Simulation summary

- In1 N3 Sc1 Y1 (I4mm, no. 107), -3% (100) biaxial strain: DFT (PBEsol) energy relative to the unstrained cell 28.96 meV/atom, mean in-plane stress, positive in tension -12.54 GPa
- Ga1 In3 S2 Te2 (P3m1, no. 156), +0.75% (0001) biaxial strain: PBE0@PBE computed band gap 1.48 eV
- Al4 S1 Se1 Te2 (P3m1, no. 156), at p = 2 GPa: GW (G0W0@PBEsol) computed smallest direct gap 2.023 eV
- C1 Ge2 Si2 Ta1 (Imm2, no. 44): DFT (PBE) formation energy 0.29 eV per atom
- Cd1 Pb3 S4 (R-3m, no. 166), +2% (0001) biaxial strain: SevenNet-0 (machine-learned potential) energy relative to the unstrained cell 4.406 meV/atom, mean in-plane stress, positive in tension 1.377 GPa
- Be1 Br2 (Ibam, no. 72), uniaxial strain ε = -3.6% along [001]: DFT-LDA volume 23.6 Å³ per atom [measured: unstrained Be1 Br2 (Ibam): volume 26.77 Å³/atom (diffraction)]
- Cu2 O1 (R-3m, no. 166), uniaxial strain ε = +1.2% along [1-100]: DFT (PBEsol) (remark: without LO-TO splitting) highest zone-center phonon frequency 684 cm⁻¹ [measured: unstrained Cu2 O1 (cuprite, Pn-3m): highest zone-centre phonon 605 cm⁻¹ (single crystal, infrared reflectance with Kramers-Kronig transformation)]
- Mo3 Te8 W1 (Imm2, no. 44), at p = 4.5 GPa: HSEsol computed smallest direct gap 1.270 eV
- HfSiC2 (P63mc), +1% biaxial strain in the (0001) plane: DFT (PBE) (remark: doubtful) static dielectric constant 16.2
- Pt1 Si4 Ta3 (Pm, no. 6), +2% (001) biaxial strain: DFT (PBEsol) longest distance from Pt to its first shell of neighbours 2.414 Å, strain normal to the (001) plane -2.783 %
- fcc Ag: SCAN density of states within about 0.2 eV of the Fermi level 0.257 states/eV per atom, mean Fermi velocity 14.70 10⁵ m/s
- O4 Si1 Ti1 (Cmmm, no. 65): revPBE computed band gap 1.15 eV
- Ba2 Nb1 O6 Zr1 (P4/mmm, no. 123): DFT (PBE) density 6.291 g/cm³, mean distance to the nearest neighbour 2.247 Å, lattice constant a 4.181 Å, lattice constant c 8.378 Å, mean distance from the Nb site to its 6 nearest neighbours 2.075 Å
- Mo1 S4 W1 (P-6m2, no. 187): r2SCAN+D3(BJ) computed band gap 0.98 eV [measured: Mo1 S4 W1 (alloy, P63/mmc): band gap 1.4 eV (photoluminescence at ambient conditions)]
- K6 Nb1 O16 Ta1 (C2, no. 5), -2% (001) biaxial strain: DFT (PBE) lattice constant a 10.41 Å, lattice constant b 6.762 Å, lattice constant c 10.82 Å, density 3.371 g/cm³, mean distance to the nearest neighbour 1.850 Å, shortest distance from Ta to its first shell of neighbours 2.018 Å
- Ag1 Cs6 Cu1 O2 (P-6m2, no. 187), -0.5% (0001) biaxial strain: r2SCAN meta-GGA volume 39.8 Å³ per atom
- Ag2 Au3 In3 Pd4 (P-3m1, no. 164): vdW-DF-cx computed band gap 0.00 eV
- Hf1 Se8 Sn3 (R-3m, no. 166), using the HfSn3S8 cell parameters: DFT (PBE) (remark: doubtful) density of states within about 0.4 eV of the Fermi level 0.238 states/eV per atom
- wurtzite CdTe (P63mc, no. 186): DFT (PBE) shear modulus (Hill average) 12.92 GPa, Young's modulus (Hill average) 34.50 GPa, elastic constant C11 53.12 GPa, elastic constant C12 28.26 GPa, elastic constant C13 22.42 GPa [measured: CdTe (F-43m): shear modulus 13.9 GPa (polycrystal), Young's modulus 36.5 GPa]
- Al1 Ga1 In2 S6 (P-6m2, no. 187): HSE06@PBE computed band gap 1.02 eV
- Co1 Li1 O4 P1 (Pnma, no. 62), uniaxial strain ε = +3% along [010]: DFT (PBE) net magnetic moment 0.43 μB per atom [measured: unstrained Co1 Li1 O4 P1 (olivine, orthorhombic, Pnma): saturation moment per atom 0.5143 μB (along b, pulsed-field magnetization)]
- H4 Mg3 Se5 (P-3m1, no. 164), at p = 4 GPa: PBE+D3(BJ) lattice constant a 3.955 Å, lattice constant c 14.31 Å, density 4.043 g/cm³, mean distance to the nearest neighbour 1.869 Å, shortest distance from Mg to its first shell of neighbours 2.613 Å, longest distance from Mg to its first shell of neighbours 2.745 Å
- Li1 Na3 S4 (P-6m2, no. 187), uniaxial strain ε = -3% along [0001]: DFT (PBEsol) energy relative to the unstrained cell 3.089 meV/atom, uniaxial stress, positive in tension -1.569 GPa
- Pt3Al (Pm-3m): DFT (PBE) elastic constant C44 110.6 GPa, Poisson's ratio (Hill average) 0.321, longitudinal speed of sound in a polycrystal 4.508 km/s, transverse speed of sound in a polycrystal 2.314 km/s, elastic Debye temperature 312.4 K